First-principles data

DFT (PBE) predicts that the point defect Va_N⁰ in ordered Ta0.5Nb0.5N (space group Amm2) (referenced to the elemental phases, 32 atoms per supercell, biaxial ε∥ = +3% in (11-20)) has an E_f of 2.69 eV.
DFT (r2SCAN) predicts that the point defect Nb_W (6-fold site) in W2Ti2C3Si (space group P-3m1) (25% Nb doping) has a density of states N(E) averaged over approximately EF ± 0.4 eV of 0.360 states/eV per atom.
DFT (PBE) gives the (111) surface of L12 PtNi3 (space group Pm-3m) (6.3 Å film) a magnetization M of 0.68 μ_B/atom.
rSCAN predicts that the point defect C_N (site 2 of 6) in ordered Sc0.5Al0.5N (space group P3m1) (1 in every 18 substituted) has a total spin magnetic moment of the cell of 1 μ_B and a largest atomic spin magnetic moment of 0.373 μ_B.
DFT (PBE) gives a (110)-oriented chalcopyrite copper aluminum ditelluride surface (4.3 Å thin film) a mean nearest-neighbor separation of 2.559 angstrom, a height difference between the highest and lowest nuclei in the film of 3.157 angstrom and a minimum interatomic distance of 2.515 angstrom.
PBE0 predicts that a neutral Mg-on-Cd antisite in MgCdTe2 (space group R3m) (28-atom cell) has a calculated widest gap in the density of states around EF of 3.147 eV and a calculated gap between the highest occupied and lowest unoccupied levels of 3.147 eV.
DFT (PBE) gives a (010)-oriented TiCrO4 surface (space group Cmmm) (9.7 Å thin film) a density of states N(E) averaged over approximately EF ± 0.2 eV of 0.331 states/eV per atom, a spin polarization P close to the Fermi level of 100 % and a largest atomic spin magnetic moment of 2.513 μ_B.
DFT (PBE) predicts that the point defect B_C in HfMoC (space group P3m1) (1 in every 9 substituted) has a substitution energy of 0.63 eV.
DFT (PBEsol) gives the point defect Va_S⁰ in zinc-blende ZnS (32-atom supercell, Zn-rich conditions) an E_f of 2.12 eV.
DFT (PBEsol) gives a (001)-oriented ZrTi2N3 surface (space group Immm) (9.3 Å thin film) a work function of 3.45 eV.
HSE06@PBE gives a (010)-oriented Na3AlGeSe surface (space group Ima2) (6.9 Å thin film) a calculated direct band gap of 1.259 eV.
PBE+D3(BJ) gives Si substituting for Al (site 8 of 8) in Al8Se7S (space group Cm) (1 in 16) a lattice parameter a of 32.96 angstrom, a unit cell dimension b of 3.693 angstrom, a c lattice constant of 6.393 angstrom, a mean dopant–neighbour distance over the 4 closest atoms of 2.416 angstrom and a ΔV/V (per-atom volumes) of -1.231 %.
DFT (r2SCAN) predicts that a 2D sheet of In2SbBi (space group P4mm) (2-layer) has a work function of 4.86 eV.
DFT (r2SCAN) predicts that a (11-20)-oriented O3-type sodium ferrite surface (7.6 Å thin film) (remark: not the ground state) has a CBM depth below vacuum of 3.35 eV.
revPBE+D3(BJ) gives the (10-11) surface of GaAlO3 (space group R-3) (16.1 Å film) a calculated band-gap energy of 2.85 eV. Measurements on GaAlO3 (alloy, R-3c) find a band gap of 6.45 eV (film, XPS energy-loss onset).
DFT (r2SCAN) predicts that the point defect K_Ba in barium calcium tungstate (Ba2CaWO6) (space group I4/m) (1 in every 6 substituted) (remark: doubtful: it includes the strain energy of another functional's geometry) has a substitution energy of 4.68 eV.
DFT (PBE) predicts that the (010) surface of GeSiO4 (space group Cmmm) (15.3 Å film) has a CBM depth below vacuum of 5.91 eV.
DFT (PBEsol) predicts that Ti4AlN3 (space group P6_3/mmc) has a lattice parameter a of 2.965 angstrom and a c lattice constant of 23.25 angstrom. As measured, it has a = 2.99, c = 23.37 Å.
DFT (PBE) predicts that ordered Ba0.75Sr0.25FCl (space group I4mm) has a mass density of 4.298 g/cm³, a mean nearest-neighbor separation of 2.790 angstrom, a lattice parameter a of 6.182 angstrom, a c lattice constant of 14.51 angstrom, an average distance from Sr to its 4 nearest neighbors of 2.522 angstrom and an average distance from Ba to its 4 nearest neighbors of 2.673 angstrom.
DFT (LDA) predicts that bcc tungsten has a density of states N(E) averaged over approximately EF ± 0.4 eV of 0.484 states/eV per atom.
DFT (PBE) gives Lu2TaNbO8 (space group P2) a cell volume per atom of 12.2 Å³ per atom.
DFT (r2SCAN) gives a (110)-oriented tetragonal silver gallium sulfide surface (10.0 Å thin film) a CBM depth below vacuum of 4.08 eV.
PBE+D2 predicts that the (111) face of cubic diamond (carbon) (H-terminated 8.2 Å slab) has a VBM depth below vacuum of 3.66 eV.
r2SCAN+D3(BJ) gives the (0001) surface of Cs (space group P63/mmc) (8.8 Å film) (remark: doubtful: it includes the strain energy of another functional's geometry) a surface energy per unit area of 0.07 J m-2.